DFT results

## Sc6Se8Zr [I4/mmm], Zr_{i}^0 center, 30-atom cell
optPBE-vdW results
DOS near EF (about ±0.4 eV): 0.570 states/eV per atom

## Al4BaMg8 [I4/mmm], Cd_{Mg} center (10-fold site), 1 in 32
HSE06 results
substitutional energy: -0.14 eV

## HfFeIrGa [F-43m], (110) surface, 8.7 Å film
HSE03 results
remark: doubtful: this k-mesh is coarse for a metal
electron work function: 4.43 eV

## Au4In2SbSn [Pmm2]
LDA results
theoretical bandgap: 0.00 eV

## BaMoO4 [P21/m], (001) surface, 14.9 Å film
r²SCAN results
theoretical bandgap: 4.41 eV
observed: bulk BaMoO4 (I41/a): band gap = 4.43 eV (Urbach fit of absorption edge)

## O6TaTi2 [P-31m]
PBEsol+DMFT results
theoretical bandgap: 0.00 eV

## Cu2ZnSiS4 (CZSiS) [Pmn21], In_{Zn} center, 1 in 4
HSE06 results
substitutional energy: 1.81 eV

## Ca4PSn [P4/mmm], Vac_{Sn}^0 center, 24-atom cell
r²SCAN results
average outward relaxation of the first-neighbor shell around the defect: -0.015 angstrom
maximum host-atom displacement: 0.027 angstrom

## CaMgS2, film, in (001) orientation,, about 8 Å thick (on the ordered crystal's own axes)
HSE06 results
electron affinity χ: 1.64 eV

## CoHfRhSc(1 1 0) surface [F-43m], 4.5 Å film
r2SCAN+SOC results
surface energy: 1.82 J m-2

## Ag2Pd6Pt(1 0 0) surface [C2/m], 4.1 Å film
PBEsol+DMFT results
max. long-lived d moment (PM state): 0.116 μB
maximum instantaneous local moment of a d shell: 0.685 μB
quasiparticle mass renormalisation: 1.139

## NiB (nickel monoboride) [Cmcm]
HISS results
DOS near EF (about ±0.4 eV): 0.172 states/eV per atom

## PdPt5(1 1 0) surface [P4/mmm], 7.8 Å film
LDA results
theoretical bandgap: 0.00 eV

## AsB2P [I-42d]
r²SCAN results
mean atomic volume: 12.6 Å3/atom

## ordered MgZr0.5Ti0.5(1 1 0) surface [P4mm], 6.3 Å film
EAM (force field) results
surface energy: 1.02 J m-2

## CdHg2Te4Zn [P-4m2], Te_{i}^0 center, 32-atom cell, from the pure elements
LDA results
energy of formation: 1.75 eV

## cubic rubidium nickel trifluoride [Pm-3m]
r2SCAN-L results
theoretical largest Eg near the Fermi energy: 2.500 eV
theoretical ε(lowest unoccupied) − ε(highest occupied): 2.500 eV

## Co4NiSi9W [R3m], Vac_{Si}^0 center (site 2 of 9), 45-atom cell, from the pure elements
PBEsol results
energy of formation: 2.65 eV

## AlRu3Sc2(0 1 0) surface [Cmmm], 6.6 Å film
LDA results
remark: doubtful
DOS near EF (about ±0.2 eV): 1.220 states/eV per atom

## PtAs [P63/mmc], (10-10) surface, 6.7 Å film
EV93 results
DOS near EF (about ±0.2 eV): 0.632 states/eV per atom

## N2PSnZr4(11-20) surface [P-6m2], 6.7 Å film
SevenNet-0 (machine-learned potential) results
surface energy: 1.37 J m-2

## Co2PtV [P4/mmm], Va_{Co}^0 center, 32-atom cell
r²SCAN results
remark: doubtful
DOS near EF (about ±0.4 eV): 0.732 states/eV per atom
spin polarization ratio near the Fermi energy: -74.77 %
net spin magnetic moment per cell: 6.096 μB
maximum local spin moment: 1.742 μB

## Pb3S4SeSn2 [I4mm]
HSE06 results
remark: doubtful: it includes the strain energy of another functional's geometry
formation energy from the elements: -0.47 eV atom⁻¹

## Bi2Sb4Se3Te6 [P1]
r2SCAN+D3(BJ) results
theoretical largest Eg near the Fermi energy: 0.326 eV
theoretical ε(lowest unoccupied) − ε(highest occupied): 0.326 eV

## Au2BaGeTe4(0 1 0) surface [I222], 15.9 Å film
optPBE-vdW results
theoretical bandgap: 0.62 eV

## YSc4Pd5 [P4/mmm], (110) surface, 4.7 Å film
HISS results
remark: doubtful: it includes the strain energy of another functional's geometry
surface energy: 1.17 J m-2

## KBa2O6I [R-3], neutral O vacancy, 30-atom cell
r²SCAN results
average outward relaxation of the first-neighbor shell around the defect: -0.179 angstrom
maximum host-atom displacement: 0.347 angstrom

## AgBaMg2Si [I4mm]
vdW-DF2 results
remark: doubtful: it includes the strain energy of another functional's geometry
formation energy from the elements: -0.33 eV atom⁻¹

## Pt4S3Se3Te2 [P1], Sb_{Te} center (site 1 of 2), 1 in 4
r2SCAN+D3(BJ)+SOC results
remark: doubtful: it includes the strain energy of another functional's geometry
substitutional energy: 0.14 eV

## Li3Ni2O6Sb(0 1 0) surface [C2/m], 13.4 Å film
PBEsol results
theoretical bandgap: 0.23 eV

## Al2As5B4P [Cm], Sb_{As} center (site 3 of 5), 1 in 15
r²SCAN results
substitutional energy: 0.93 eV

## RbSTl [R3m]
DD-r2SCANH results
theoretical largest Eg near the Fermi energy: 2.852 eV
theoretical ε(lowest unoccupied) − ε(highest occupied): 2.852 eV